Simulation summary

| Formula | Symmetry | Case | lab value | Functional | Remark | Result |
|---|---|---|---|---|---|---|
| MoSiC₂ | P3m1 | +0.8% biaxial strain in the (10-10) plane | - | PET-OMat-S (machine-learned potential) | - | mean atomic volume 11.7 Å^3/atom |
| W3Mo2Si10 | C2/m | - | - | r2SCAN | - | formation energy from the elements -0.37 eV/atom |
| ordered Nb₀.₅Ta₀.₅N | P-3m1 | - | - | PBE | - | incompressibility 315 GPa |
| GeSnSTe | P4/mmm | - | - | PBEsol | - | volumetric mass density 5.812 g/cc; mean nearest-neighbour distance 2.900 Å; lattice constant a 4.102 Å; unit cell dimension c 5.961 Å; Ge-site bond length averaged over the 6 nearest neighbours 2.927 Å |
| ZnSO₄ | F-43m | - | - | GW (G0W0@PBE) | - | theoretical VBM–CBM gap 7.92 eV |
| ZrSeTe | - | 2D slab, -1% uniaxial strain in its plane, at right angles to a shortest lattice vector | - | WC | - | near-Fermi-level density of states (DOS, window half-width ≈ 0.2 eV) 0.286 states/eV per atom |
| Al₂O₃ | R3m | +2.4% uniaxial strain along [0001] | unstrained Al2O3 (R-3c): volume 8.49 Å³/atom (298 K, diffraction) | PET-MAD-S 1.6+D3(BJ) (machine-learned potential) | - | mean atomic volume 9.1 Å^3/atom |
| ordered PbS₀.₅Se₀.₅ | Amm2 | - | - | rev-vdW-DF2 | - | lattice constant a 4.384 Å; cell length b 4.218 Å; unit cell dimension c 11.86 Å; volumetric mass density 7.959 g/cc; mean nearest-neighbour distance 2.774 Å; min. NN distance for Pb 2.707 Å |
| HfVS₄ | - | 2D slab, -1.6% uniaxial strain in its plane, at right angles to a shortest lattice vector | - | HSE06 | doubtful: this k-mesh is coarse for a metal | E_vac − EF 6.07 eV |
| CaCu2Si2 | I4/mmm | - | - | PBEsol | - | ρ0λ along c 9.549 10⁻¹⁶ Ω m² |
| Ag3Cu9Sn4 | Pm | - | - | SevenNet-l3i5 (machine-learned potential) | without LO-TO splitting | highest Γ-point phonon frequency 190 cm-1 |
| SbSBr | Pnma | -1% biaxial strain in the (010) plane | unstrained SbSBr (Pnma): volume 26.01 Å³/atom (diffraction) | PET-OMAD-S+D3(BJ) (machine-learned potential) | - | mean atomic volume 23.7 Å^3/atom |